Computed values

1. FeCr2S4 (C2/m): r2SCAN meta-GGA Js 0.20 T [experiment: FeCr2S4 (Fd-3m): net moment = 0.269 μB/atom (at 4.2 K, by magnetometry, on a single crystal)]